formula  symmetry  theory  calculated band gap [eV]  lab value
Cl1 Mn1 O3  Cmc21, orthorhombic  HSE06+D3  3.2  -
Fe4Co3Pt  R-3m  r2SCAN meta-GGA  0.0  -
Al2 Ge1 Mg1 Sb4  I-42m, tetragonal  G0W0 with spin-orbit coupling  1.1  -
C1 Nb1 Sn1 Ta1  P-3m1, trigonal  r2SCAN meta-GGA  0.0  -
CeThO4  I41/amd  HSE06 hybrid DFT  3.6  -
N4 Sc2 W1  Pnma, orthorhombic  HSEsol  3.1  -
CuAu-ordered silver indium selenide  -  r2SCAN+rVV10  0.2  AgInSe2 (I-42d): band gap 1.18 eV
As1 Nb1 O5  Pna21, orthorhombic  DD-r2SCANH with spin-orbit coupling  5.5  -
Cr2 Mn1 O6  P42/mnm, tetragonal  r2SCAN meta-GGA  0.0  -
Mo3 Ni2 O8  P63mc, hexagonal  HSE06 hybrid DFT  2.7  band gap 1.7 eV (polar hexagonal A2Mo3O8 (kamiokite type), single crystal, optical transmittance)
Zr25O30SeS19  I4  HSE06 hybrid DFT  1.9  -
pyrite-type CdS2  Pa-3  HSE06 hybrid DFT  2.2  -